First-principles data

At the r²SCAN+rVV10 level, CsKSr2Cl6 (space group R3) shows a calculated E_g^dir of 5.86 eV.
At the PBE level, CsGdS2 (space group R-3m) shows a calculated E_g^dir of 1.98 eV.
According to HSEsol, Cs3TaSe4 (space group I-43m) has a calculated E_g^dir of 3.06 eV and a theoretical density of 4.67 g/cm3.
At the PBE level, SmAlO3 (space group Pnma) (no spin) (remark: 4f levels left out) shows a calculated E_g^dir of 4.83 eV.
According to r2SCAN, CsCrF3 (space group I4/mcm) has a calculated E_g^dir of 2.09 eV.
At the PBE level, NaFeO2 (space group P3_121) shows a calculated E_g^dir of 1.63 eV.
At the HSE06 level, cubic CdF2 shows a calculated E_g^dir of 5.83 eV. Experimentally, it has a smallest direct gap of 8.4 eV.
At the HSEsol level, Cs2MgBrCl3 (space group Pnma) shows a calculated E_g^dir of 5.97 eV, a theoretical density of 3.23 g/cm3 and an energy relative to competing phases of 33 meV/atom.
At the HSE06 level, CdTl2SnPo4 (space group I-42m) shows a calculated E_g^dir of 0.45 eV.
At the HSE06 level, SiSBr2 (space group P21/c) shows a calculated E_g^dir of 5.08 eV.
At the r²SCANh level, PbLu2ZnO5 (space group Imm2) shows a calculated E_g^dir of 4.39 eV and a theoretical density of 9.79 g/cm3.
At the HSE06 level, Ga3RhO6 (space group R3) shows a calculated E_g^dir of 4.04 eV.
According to r2SCAN, AcCdInO4 (space group Pnma) has a calculated E_g^dir of 2.15 eV.
At the PBE level, antifluorite Na2Te shows a calculated E_g^dir of 2.03 eV.
At the HSE06 level, NaTl2InF6 (space group Fm-3m) shows a calculated E_g^dir of 5.43 eV.
At the r²SCAN+rVV10 level, Cs2PbHgCl6 (space group P21/m) shows a calculated E_g^dir of 3.36 eV.
According to HSEsol, K2BrCl (space group Cmc2_1) has a calculated E_g^dir of 5.76 eV, a theoretical density of 2.44 g/cm3 and an energy relative to competing phases of 18 meV/atom.
According to HSE06, RbCuZnS2 (space group I-4m2) has a calculated E_g^dir of 2.57 eV.
At the r²SCANh level, CsK2Na2Lu5O10 (space group R-3m) shows a calculated E_g^dir of 4.17 eV, a theoretical density of 7.26 g/cm3 and an energy relative to competing phases of 8 meV/atom.
At the HSE06 level, LiAsF4 (space group C2) shows a calculated E_g^dir of 6.74 eV.
According to HSE06, MgMn4Se5 (space group P6_3/mmc) has a calculated E_g^dir of 2.89 eV.
According to HSE06, marcasite-type RuP2 (space group Pnnm) has a calculated E_g^dir of 1.79 eV.
According to HSE06+D3, Na2OH6F6 (space group P21/c) has a calculated E_g^dir of 9.01 eV and a theoretical density of 1.96 g/cm3.
According to r2SCAN, Na3BiCdO5 (space group P-1) has a calculated E_g^dir of 1.29 eV.
At the HSE06 level, alpha-NiS (space group P6_3/mmc) shows a calculated E_g^dir of 2.54 eV.
At the HSE06 level, K2SrCdBi2 (space group Pmc2_1) shows a calculated E_g^dir of 0.22 eV.
At the HSE06 level, Ir3SeBr7 (space group P3m1) shows a calculated E_g^dir of 2.38 eV.
At the r2SCAN level, TlAuCl2 (space group I4/mcm) shows a calculated E_g^dir of 1.77 eV.
According to r2SCAN, RbPtF3 (space group Pm-3m) has a calculated E_g^dir of 1.70 eV.
According to r²SCAN+U, PbCo2H3O2(PO4)2 (space group P-1) has a calculated E_g^dir of 0.91 eV.
According to r2SCAN, La3MnN4H (space group I4/mcm) has a calculated E_g^dir of 0.36 eV.
According to r²SCAN+D4, GeH3Cl (space group Cmc21) has a calculated E_g^dir of 5.33 eV.